Calculations on C6H10N2O4 (#72) with r2SCANh yield a calculated electronic band gap of 2.24 eV. With r2SCAN meta-GGA, we obtain for Mg2PN3 (#36) (-2.4% (100) biaxial strain) a CBM effective mass of 0.42 m_e. With WC, we obtain for Li6AsSb (P-6m2) a Debye temperature Θ_D from the average sound velocity of 395.4 K. With vdW-DF2, we obtain for Ge2Sn3S6Se4 (P3m1) an E_f of -0.23 eV per atom. Calculations on Sr3MnN3 (strontium manganese nitride) (#176) (moments aligned ferromagnetically) with DFT (PBEsol) yield an average volume per atom of 18.6 Å3/atom. With r2SCAN meta-GGA, we obtain for Y2Cd3Si2 (yttrium cadmium silicide) (#12) (same cell size and shape as Y2Al3Si2) an average distance from each atom to its closest neighbor of 2.600 Å and an average Cd-site bond length (first coordination sphere) of 2.911 Å. With PET-OMAD-S (machine-learned potential), we obtain for Pd5Ag4 intermetallic (#12) an E_f of -0.02 eV per atom. With r2SCAN meta-GGA, we obtain for MgCd3Zn2S6 (magnesium cadmium zinc sulfide) (#156) (-2% (11-20) biaxial strain) a hole conductivity effective mass (directional harmonic mean) of 0.591 m_e, a strain energy of 5.752 meV per atom and a mean biaxial stress (tension positive) of -1.839 GPa. Calculations on MoSeTe (#156) (same cell size and shape as MnSeTe) with r2SCAN+rVV10 yield a C13 of 30.56 GPa, a C33 of 76.91 GPa, a C44 of 38.61 GPa and a Poisson's ratio (Voigt–Reuss–Hill average) of 0.225. With MGGAC, we obtain for RbKCu2C4 (rubidium potassium copper carbide) (#115) (under 2 GPa) a calculated electronic band gap of 2.00 eV. With DFT-LDA, we obtain for V2Ni7 (C2/m) (on the lattice of Ta2Ni7) a calculated electronic band gap of 0.00 eV. Calculations on Na3VSe4 (sodium vanadium selenide) (#44) (same cell size and shape as Ag3VSe4) with BEEF-vdW yield a total magnetic moment per atom of 0.00 μ_B/atom. Experimentally, Mn3Sn (P63/mmc) has an ordered moment of 2.54 μB (single crystal, for Mn, single-crystal neutron diffraction at 300 K). With DFT (PBEsol), we obtain for Mn3Sn intermetallic (#223) (remark: not the ground state) an electronic DOS in a window of about ±0.2 eV centered on the Fermi energy of 1.542 states/eV per atom, a spin polarization near the Fermi level of 58.78 %, a largest local spin magnetic moment μ_spin of 1.531 μB and an energy difference ΔE with respect to the P63/mmc phase of 134.8 meV per atom. With OFR2, we obtain for TlGeTe3 (#11) (under 0.5 GPa) (remark: doubtful: the cells may differ in a second way, such as a distortion that only some of them made, so their differences needn't come from the stated change) an electronic DOS in a window of about ±0.2 eV centered on the Fermi energy of 0.427 states/eV per atom. With AM05, we obtain for RePd6Au2 intermetallic (#12) (-0.5% (010) biaxial strain) a calculated electronic band gap of 0.00 eV. Calculations on VHfTaS6 (vanadium hafnium tantalum sulfide) (#146) with r2SCAN+D3(BJ) yield a total magnetic moment per atom of 0.22 μ_B/atom. Calculations on TaW3Ir2 intermetallic (#65) with MACE-MPA-0 (machine-learned potential) yield a wavenumber of the lowest-lying optical phonon at the Brillouin zone centre (negative if imaginary) of 41.94 1/cm. Calculations on SnCu6TeS8 (#216) with MACE-MPA-0 (machine-learned potential) yield a bulk elastic modulus of 35 GPa. With PET-MAD-S 1.6 (machine-learned potential), we obtain for ZrPd (P4/nmm) (on the lattice of NbPd) a shear modulus (VRH average) of 47.46 GPa, a VRH Young's modulus of 130.2 GPa, a C11 of 186.7 GPa, a C12 of 165.5 GPa, a C13 of 147.8 GPa and a C33 of 234.1 GPa. Calculations on Al5AsSe4 (#71) with DFT (PBEsol) yield an electronic DOS in a window of about ±0.2 eV centered on the Fermi energy of 0.312 states/eV per atom. Calculations on Cr6SnPb intermetallic (#200) with DFT (PBEsol) yield an E_f of 0.40 eV per atom. With rigid-ion Morse (force field), we obtain for TiMg2GeO6 (#12) an average volume per atom of 9.7 Å3/atom. With SCAN, we obtain for NiO (nickel(II) oxide) (#139) (remark: not the ground state) a total magnetic moment per atom of 1.00 μ_B/atom. Calculations on Zn5Hg3S7Se (#156) with BEEF-vdW yield a calculated smallest direct gap of 0.533 eV.